crystal, space group, case, method, remark, magnetic moment [μB/atom], expt.
MnPtO3, R-3, -, B3PW91, -, 0.00, -
Ba₂CrO₅SV, I4mm, cell parameters taken from Ba₂CrNbSO₅, WC, -, 0.30, -
Te₂V, P6₃mc, -, r2SCAN+D3(BJ), -, 0.45, -
AlCo₃Ge₂, P6/mmm, -, DFT (LDA), -, 0.00, -
NiAuAg2, R3m, -, DFT-r2SCAN, -, 0.21, -
AlCo₂Ti, P4/mmm, -, AM05, -, 0.16, "AlCo2Ti (L2_1, Fm-3m): saturation moment per atom = 0.175 μB"
Ag₃Ni₅, Cmmm, cell parameters taken from Pd₅Ag₃, DFT-r2SCAN, "doubtful: the run may have ended in a false, metastable or unconverged electronic or spin state", 0.42, -
FeNiPt₂, P4/mmm, "uniaxial ε_[001] = -2.25%, ε⊥ = 0", DFT-HSE06, -, 1.42, -
Au₂CrInO₄, C2/m, -, DFT-PBEsol, not the ground state, 0.00, -
NbS₈Ta₂V, Pmm2, -, DFT (LDA), -, 0.00, -
SrMnGe, P4/nmm, -, DFT-PBEsol, -, 0.73, -
Fe4Ga3, I4/mmm, -, DFT (LDA), -, 1.31, -
CGd₃, Immm, -, PBEsol+SOC, -, 5.65, -
CoNiPt₂, P2/m, -, HSE12, -, 0.89, -
rutile O₂V, P4₂/mnm, pressurized to 10 GPa, HSE12s, -, 0.33, -
CoFe₂, I4/mmm, -, OFR2, -, 2.36, -
Se₂V, P6₃/mmc, cell parameters taken from VS₂, r2SCAN+rVV10, -, 0.31, -
AsGd₂N, P4/mmm, -, DFT-r2SCAN, -, 3.50, -
Ni2PtPd, P4/mmm, -, DFT-PBEsol, -, 0.52, -
L10 CoPt, P4/mmm, -2% uniaxial strain along [001], optB88-vdW, -, 1.11, unstrained CoPt (P4/mmm): net moment = 1.2 μB/atom
F₆MnRb₂V, Fm3̄m, -, SCAN, -, 0.20, -
ScFe4Au, F-43m, -, DFT-HSE06, -, 1.74, -
L12 MnNi₃, Pm3̄m, -0.8% (001) biaxial strain, TM, -, 1.28, "unstrained MnNi3 (Cu3Au type, Pm-3m): saturation moment per atom = 1.1 μB (0 K, ordered)"
CaCr₄MnSe₈, F4̄3m, -1% strain applied along the [111] axis, DFT-PBEsol, -, 1.21, -
CoF₆Pt, R3̄, +0.8% (101̄0) biaxial strain, r2SCAN+rVV10, -, 0.38, -
ilmenite-type MnNiO3, R-3, -3% biaxial strain in the (0001) plane, ωB97X, -, 0.20, "unstrained MnNiO3 (ilmenite, R-3): saturation moment per atom = 0.14 μB (approximate, per formula unit)"
VMnIrNi, Pmmm, -1% uniaxial strain along [100], optB88-vdW, doubtful, 0.41, -
Cl₆CsMoNa, P312, -2.4% (0001) biaxial strain, DFT-r2SCAN, -, 0.22, -
HfTiMn4, F-43m, -, mBEEF, doubtful, 0.59, -
Au₇V, Fm3̄m, cell parameters taken from VRh₇, DFT-HSE06, -, 0.43, -
Co₂Ru₃Ta, P6̄m2, -, DFT (LDA), -, 0.35, -
HgMn₂SeTe₂, Cm, -, DFT-r2SCAN, not the ground state, 1.67, -